{"compound": "YCu", "space_group": "Pm-3m", "system": "(110) surface, 14.7 Å film", "measured": "bulk YCu (B2 (CsCl type), Pm-3m): band gap 0 eV (a metal, no gap)", "method": "r²SCAN", "calculated band-gap energy [eV]": 0.00}
{"compound": "Hf₂N₃Ti(001) slab", "space_group": "Immm", "system": "9.4 Å slab", "method": "rev-vdW-DF2", "calculated band-gap energy [eV]": 0.00}
{"compound": "Cu₃Ni₂", "system": "(001)-oriented slab, thickness ≈ 13 Å, indexed as {110} in the underlying cubic cell", "method": "PW91", "calculated band-gap energy [eV]": 0.00}
{"compound": "low quartz (silicon dioxide)", "measured": "band gap 9.0 eV (quartz, approximate)", "method": "PBE0@PBE", "calculated band-gap energy [eV]": 8.29}
{"compound": "GaInO₃", "system": "(100)-oriented slab, ca. 13 Å thick, in the ordered crystal's own setting, outermost In sites occupied by Sc", "method": "r²SCAN", "calculated band-gap energy [eV]": 3.06}
{"compound": "GeSeSnTe", "space_group": "P2₁/m", "system": "two-dimensional (2D) nanosheet, 2-layer slab", "method": "LDA (VWN)", "calculated band-gap energy [eV]": 0.64}
{"compound": "O₆Sr₂TiZr", "space_group": "I4/m", "method": "PBE", "calculated band-gap energy [eV]": 2.76}
{"compound": "rutile germanium oxide(001) slab", "system": "4.3 Å slab", "measured": "bulk GeO2 (rutile, P42/mnm): band gap 4.68 eV (10 K, optical absorption)", "method": "HSE06@PBE", "calculated band-gap energy [eV]": 2.28}
{"compound": "AlGaIn₂N₆Sc₂", "space_group": "Cm", "method": "PBE", "calculated band-gap energy [eV]": 1.71}
{"compound": "CuTlSn2P4", "space_group": "C2", "method": "HSE06+D3(BJ)", "calculated band-gap energy [eV]": 0.67}
{"compound": "GeSi₂(001) slab", "space_group": "C2/c", "system": "9.7 Å layer with hydrogen surface passivation", "method": "AM05", "calculated band-gap energy [eV]": 0.83}
{"compound": "tetragonal lanthanum carbide(001) slab", "space_group": "I4/mmm", "system": "13.1 Å slab", "measured": "bulk LaC2 (I4/mmm): band gap 0 eV (a metal, no gap)", "method": "PBE+D3(BJ)", "calculated band-gap energy [eV]": 0.00}
{"compound": "rock-salt RbH", "space_group": "Fm-3m", "system": "(110) surface, 12.6 Å film", "measured": "bulk RbH (Fm-3m): band gap 4.91 eV (powder, optical transmission)", "method": "r²SCAN", "calculated band-gap energy [eV]": 2.85}
{"compound": "YLuSe2F2", "space_group": "R-3m", "system": "(11-20) surface, 8.1 Å film", "method": "HSE06", "calculated band-gap energy [eV]": 3.24}
{"compound": "ZnGeAs₂ (zinc germanium diarsenide)", "space_group": "R3m", "system": "(112̄0) facet, 6.0 Å slab", "measured": "bulk ZnGeAs2 (chalcopyrite, I-42d): band gap 1.15 eV (300 K)", "method": "r²SCAN", "calculated band-gap energy [eV]": 0.00}
{"compound": "rock-salt magnesium selenide(001) slab", "space_group": "Fm3̄m", "system": "8.2 Å slab", "measured": "bulk MgSe (zinc blende, F-43m): band gap 4.05 eV (300 K)", "method": "HSE06@PBE", "calculated band-gap energy [eV]": 2.75}